Calculated properties

Li<sub>4</sub>Fe<sub>3</sub>CoSe<sub>8</sub> (space group #166) by GGA-PBEsol => V/N 16 Å3/atom
tetragonal BaTiO3 (space group P4mm), -2% biaxial strain in the (001) plane by CHGNet 0.3.0+D3(BJ) (machine-learned potential) => V/N 13 Å3/atom [experiment: unstrained BaTiO3 (P4mm): volume 12.85 Å³/atom (diffraction)]
Ti<sub>4</sub>Hf<sub>4</sub>CN<sub>7</sub> (space group #38), at p = 5 GPa by GGA-PBEsol => V/N 10 Å3/atom
GeZnO<sub>2</sub> (space group #156) by rev-vdW-DF2 (remark: doubtful: the gap is so narrow that the bands may be inverted) => harmonic mean of the directional hole effective masses 0.750 mₑ
NbWO4 (space group I-4m2), +0.8% biaxial strain in the (001) plane by r2SCAN meta-GGA => near-Fermi-level density of states (DOS, window half-width ≈ 0.2 eV) 0.238 states/eV per atom, E(ε) − E(0) 3.450 meV/atom, avg. in-plane stress (+ = tension) 6.324 GPa
YScAl<sub>2</sub>O<sub>6</sub> (space group #164) by DFT-LDA => V/N 11 Å3/atom
SrCl2 (space group P42/mnm) by GGA-PBE => average ε<sub>∞</sub> 2.547, polarization-averaged long-wavelength refractive index 1.596, birefringence (n<sub>e</sub> − n<sub>o</sub>) 0.034 [experiment: SrCl2 (Fm-3m): refractive index 1.65 (at 589 nm); SrCl2 (fluorite, Fm-3m): electronic permittivity 2.72]
CaZn3O4 (space group Amm2) by GGA-PBEsol => wavenumber of the lowest-lying optical phonon at the Brillouin zone centre (negative if imaginary) 50.09 cm⁻¹
La<sub>2</sub>ZnSiO<sub>6</sub> (space group #123) by MACE-MPA-0+D3(BJ) (machine-learned potential) => incompressibility 185 GPa
KCu4Se3 (space group P4/mmm), -1.2% uniaxial strain along [100] by r2SCAN meta-GGA => near-Fermi-level density of states (DOS, window half-width ≈ 0.2 eV) 0.409 states/eV per atom, E(ε) − E(0) 0.629 meV/atom, uniaxial tensile stress (negative in compression) -0.762 GPa
HfZr<sub>6</sub>TiN<sub>8</sub> (space group #10), +3% [010] uniaxial strain by AM05 => near-Fermi-level density of states (DOS, window half-width ≈ 0.4 eV) 0.347 states/eV per atom
MgZnSc<sub>4</sub>Se<sub>8</sub> (space group #216), -3% equibiaxial strain in (001) by GGA-PBEsol => V/N 23 Å3/atom